DFT results

Formula  Symmetry  System  Theory  Remark  Result  measured
MnTe5  P2/m, #10  -  HSE06 hybrid DFT  -  calculated electronic band gap 0.00 eV  -
orthorhombic platinum silicide  -  -  GGA-PBEsol  -  formation energy per atom -0.73 eV per atom  formation enthalpy -120 kJ/mol, or -0.62 eV/atom (298.15 K)
Ni2Si3  P63/mmc, #194  -  AM05  -  incompressibility 176 GPa  -
tungsten dinitride  P-6m2, #187  -  optB86b-vdW  -  mean atomic volume 9.6 Å³/atom  WN2 (R-3m): volume 13.18 Å³/atom (diffraction)
hafnium diselenide  R-3m, #166  under 1 GPa  DFT-LDA  -  mean atomic volume 23.3 Å³/atom  -
ZrWS3Se  P3m1  -  r²SCAN+rVV10  -  D_calc 5.973 g/cc; mean distance to the closest neighbouring atom 2.509 Å; lattice constant a 3.492 Å; c-axis length 11.85 Å; ⟨d⟩ from the W site to its 6 NNs 2.510 Å  -
AgCNO  Cmcm, #63  ε_biax = +1.6% in the (010) plane, all other strains zero  HSE06+D3  doubtful: it relaxed to a cell whose proportions differ from the given one's by over 8%  calculated smallest valence-to-conduction band gap at the same k-point 3.739 eV; energy relative to the unstrained structure 0.370 meV per atom; mean in-plane stress (negative in compression) 0.560 GPa  -
Cu5Ge  R32, #155  biaxial ε∥ = +1.6%, (0001) plane  HSE06 hybrid DFT  -  mean atomic volume 12.7 Å³/atom  -
tantalum disilicide  Fddd, #70  -  HSE06 hybrid DFT  -  mean atomic volume 14.6 Å³/atom  TaSi2 (P6422): volume 14.47 Å³/atom (diffraction)
ordered LaBr2I0.5Cl0.5  Amm2, #38  under 4 GPa  r²SCAN+D4  without LO-TO splitting  highest-frequency Γ mode without LO–TO splitting 204 1/cm  -
AgAsCuO4  I-4, #82  applied [100]–[001] shear of +3%  r2SCAN meta-GGA  -  calculated electronic band gap 0.53 eV  -
SnGe4Si  Imm2  at 3 GPa  GFN1-xTB (tight binding)  -  mean atomic volume 24.2 Å³/atom  -